Calculations on Ti₆CN₅ [#12] with r2SCAN yield a lattice constant a of 15.61 angstrom, a b lattice parameter of 3.002 angstrom, a c of 5.204 angstrom and a β (conventional cell) of 109.4 °.

With r2SCAN, we obtain for a Hg atom occupying an Al lattice site (Hg_Al) in chalcopyrite silver aluminum diselenide [#122] (1 out of 8) (remark: doubtful: the moment doesn't fit the electron count, so bands are partly filled on this k-mesh) a total spin magnetic moment of the cell of 0.762 Bohr magnetons and a largest atomic spin magnetic moment of 0.064 Bohr magnetons.

Calculations on a sheet of PbHgTe2 [P3m1] (2 layers) with rev-vdW-DF2 yield a cleavage energy of 0.29 J m-2.

Calculations on the In₃GaAlP₅ (112̄0) surface [#160] (6.1 Å slab) with PBEsol yield a theoretical smallest direct gap of 0.690 eV.

Calculations on anti-PbCl2-type rubidium sulphide with PBE+D3 (remark: doubtful: it includes the strain energy of another functional's geometry) yield an E_form of -1.29 eV per atom. Experimentally, Rb2S (Fm-3m) has a formation enthalpy of -88 kcal/mol.

Calculations on BiSbSTe₂ [#8] with PET-OMAD-S (machine-learned potential) yield an atomic volume of 30.1 Å³/atom.

Calculations on the cubic Mo₄GaS₈ (001) surface (9.7 Å slab) with LDA yield a magnetic moment per atom of 0.00 Bohr magnetons per atom.

Calculations on Fe₂RhCo [#123] with PW91 yield a density of states within about 0.2 eV of the Fermi energy of 0.761 states/eV per atom, a ⟨v_F⟩ of 3.014 10⁵ m/s, a spin polarisation near the Fermi level of -67.44 % and a largest atomic spin magnetic moment of 2.953 Bohr magnetons.

With PBE, we obtain for Au substituting for Pd (site 1 of 4) in BaPd2SbBi [Pmm2] (25% Au) a density of states within about 0.4 eV of the Fermi energy of 0.466 states/eV per atom.

With PBE0@PBE, we obtain for InGaSe2 [R3m] (remark: doubtful: the step to a band edge, which was taken from another method's bands, may not hold here) a theoretical smallest direct gap of 1.225 eV.

Calculations on the hexagonal Ni₃Sn (0001) surface (8.4 Å slab) with PBEsol yield an avg. NN distance r_NN of 2.512 angstrom, a slab thickness between the outermost nuclei of 6.629 angstrom and a closest atom–atom distance of 2.482 angstrom.

Calculations on the CdGePAs (112̄0) surface [#160] (6.2 Å slab) with PBE yield an electron work function of 5.03 eV.

Calculations on LaAuAl₃ [#107] with rSCAN yield a density of states within about 0.4 eV of the Fermi energy of 0.265 states/eV per atom.

Calculations on the phenacite-type germanium(IV) nitride (0001) surface (7.7 Å slab) with PW91 yield an electron affinity (EA) of 5.13 eV.

With LDA, we obtain for Se substituting for Br in a sheet of Y2C2IBr (1 in 4) a density of states within about 0.4 eV of the Fermi energy of 0.243 states/eV per atom.

With PBE, we obtain for a sheet of FeCl2 [R-3m] (3 layers) a density of states within about 0.2 eV of the Fermi energy of 0.753 states/eV per atom, a spin polarisation near the Fermi level of -100 % and a largest atomic spin magnetic moment of 3.534 Bohr magnetons.

With PBE, we obtain for cubic boron monoarsenide an atomic volume of 13.9 Å³/atom. When it is measured, the volume is 13.63 Å³/atom (diffraction).

Calculations on neutral interstitial Li (Liᵢ) in ordered Sn₀.₅Si₀.₅O₂ [#3] (36-atom simulation cell, with respect to the elemental phases) with SCAN (remark: doubtful: it includes the strain energy of another functional's geometry) yield an E_f of -2.22 eV.

Calculations on neutral interstitial H (Hᵢ) in willemite-II trisilicon tetranitride [#220] (calculated in a cell of 28 atoms) with PBEsol yield a largest displacement of a host atom of 0.091 angstrom.

With PBEsol, we obtain for the rutile-type zirconium oxide (001) surface [#136] (6.5 Å slab) an avg. NN distance r_NN of 1.954 angstrom, a slab thickness between the outermost nuclei of 5.001 angstrom and a closest atom–atom distance of 1.933 angstrom.

With revPBE, we obtain for a Pt atom occupying an Ir lattice site (Pt_Ir) in IrSn₂ [#225] (doped with 25% platinum) (remark: doubtful) a density of states within about 0.4 eV of the Fermi energy of 0.336 states/eV per atom.

With AM05, we obtain for Ta₃NbV₂N₆ [#143] a theoretical bandgap energy of 0.00 eV.

Calculations on a Cl atom occupying an O lattice site (Cl_O) (next to 4 Ni) in AuNiO₂ [#115] (doped with 12.5% chlorine) with PBEsol yield a lattice constant a of 3.039 angstrom, a c of 11.07 angstrom, an average distance from the dopant site to its 4 nearest neighbors of 2.107 angstrom and a ΔV_atom/V_atom of 8.303 %.

With PBE+D3(BJ), we obtain for VNbSe₄ [#187] a density of states within about 0.4 eV of the Fermi energy of 0.596 states/eV per atom, a spin polarisation near the Fermi level of -14.15 % and a largest atomic spin magnetic moment of 0.825 Bohr magnetons.